DFT results

When rutile GeO2 in P42/mnm is calculated with HSE06@PBE, the calculated band gap is 3.76 eV. Experimentally, it has a band gap of 4.68 eV (rutile, 10 K, optical absorption).